Calculated properties

Compound	Space group	System	Method	Remark	Result	expt.
tetragonal Pb2NbSnO6	P4/mmm, No. 123	-	PBEsol	-	density of states within about 0.2 eV of the Fermi energy 0.355 states/eV per atom	-
GeTe (germanium telluride)	-	2D slab, in-plane strain: +1.5%, biaxial	RPBE	-	me* 0.09 m₀	-
orthorhombic FeCoPtNi	Pmmm, No. 47	+1.6% isotropic strain within the (001) plane	PBE	-	net spin moment 1.41 Bohr magnetons per atom	unstrained FeCoPtNi (alloy, Fm-3m): saturation moment per atom = 1.452 μB (50 K, isothermal magnetization)
rhombohedral LiF2H	R-3m, No. 166	-	PBE	-	cell parameter a 3.031 Å; c-axis length 13.26 Å; crystallographic density Dx 2.171 g/cm³; mean NN distance 1.373 Å; shortest Li–X distance (X in the first shell) 2.046 Å; distance from Li to its farthest first-shell neighbor 2.046 Å	a = 3.003, c = 13.186 Å (CsCl2I type), density = 2.22 g/cm³
rhombohedral BiGaO3	R3c, No. 161	-	MACE-MPA-0 (machine-learned potential)	-	heat of formation -1.66 eV per atom	-
orthorhombic Pd3Ag3Sn2	Pmm2, No. 25	-0.8% isotropic strain within the (100) plane	r2SCAN	-	density of states within about 0.2 eV of the Fermi energy 0.375 states/eV per atom; strain-induced change in total energy 1.092 meV atom⁻¹; half-trace of the in-plane stress tensor (compression negative) -1.310 GPa	-
trigonal MgAl2CGe	P3m1, No. 156	-	r2SCAN	-	density of states within about 0.2 eV of the Fermi energy 0.121 states/eV per atom	-
rhombohedral NaInO2 (sodium indate)	R-3m, No. 166	+2.4% isotropic strain within the (0001) plane	SevenNet-0 (machine-learned potential)	-	strain-induced change in total energy 11.22 meV atom⁻¹; half-trace of the in-plane stress tensor (compression negative) 5.615 GPa	-
PbZnSeTe	P3m1	-	GW (G₀W₀@PBE)	-	theoretical Eg^dir 1.993 eV	-
MgZnSiO4	Imma	+2.4% uniaxial strain along [010]	PBEsol	-	V/N 9.7 A^3/atom	-
monoclinic Cu2InAlO4	P2/m, No. 10	-	PW91	-	theoretical energy gap 0.88 eV	-
rhombohedral Li2TaSbO6	R-3, No. 148	-	PBE+U	-	me* 0.64 m₀	-
rhombohedral Cs2Ni3ZrF12	R-3m, No. 166	-	r2SCAN	-	net spin moment 0.11 Bohr magnetons per atom	-
cubic MgCdAl4O8	F-43m, No. 216	-	PBEsol	-	crystallographic density Dx 4.385 g/cm³; mean NN distance 1.945 Å; cell parameter a 8.264 Å; mean Cd-site bond distance (CN = 4) 2.073 Å	-
cubic Ba2BiNbO6	Fm-3m, No. 225	-	PBEsol	doubtful	me* 0.92 m₀	-
rhombohedral RbSn2P3O12	R-3, No. 148	ε_[0001] = +0.8%, uniaxial	r2SCAN	-	mean transverse normal strain -0.287 %	-
trigonal ZrSiGe2	P3m1, No. 156	-	MACE-MPA-0 (machine-learned potential)	-	lowest optical-branch frequency at the BZ center (negative for an imaginary mode) -61.75 1/cm	-
orthorhombic TaTi3Si4	Pmm2, No. 25	keeping the ZrTi3Si4 lattice	PBE	-	density of states within about 0.2 eV of the Fermi energy 0.633 states/eV per atom	-
orthorhombic ZrWS2	Pmm2, No. 25	ε_[010] = -3%, uniaxial	rev-vdW-DF2	-	V/N 15.9 A^3/atom	-
tetragonal KYTi2O6	P4/mmm, No. 123	keeping the KYSn2O6 lattice	PBE	-	hole eff. mass (directional harmonic avg.) 1.564 m₀	-
monoclinic SnHfSi2O8	C2, No. 5	-	PBE	-	me* 0.93 m₀	-
rhombohedral LaLuO3 (lanthanum lutetium oxide)	R-3c, No. 167	-	SevenNet-l3i5+D3(BJ) (machine-learned potential)	without LO-TO splitting	highest Γ-point phonon frequency 659 1/cm	-
MgHgZnTe3	Imm2	-	PET-OMAD-S (machine-learned potential)	-	heat of formation -0.44 eV per atom	-
cubic NaBiSe2	Fd-3m, No. 227	-	PET-OMat-S (machine-learned potential)	-	VRH shear modulus G 21.13 GPa; Young's modulus (Voigt–Reuss–Hill average) 53.09 GPa; highest zone-center phonon frequency of the computed cell 155.4 1/cm; relative energy vs. R-3m ordering 1.669 meV atom⁻¹; Poisson's ratio (Voigt–Reuss–Hill average) 0.256; longitudinal acoustic velocity (polycrystalline average) 3.310 km s⁻¹	-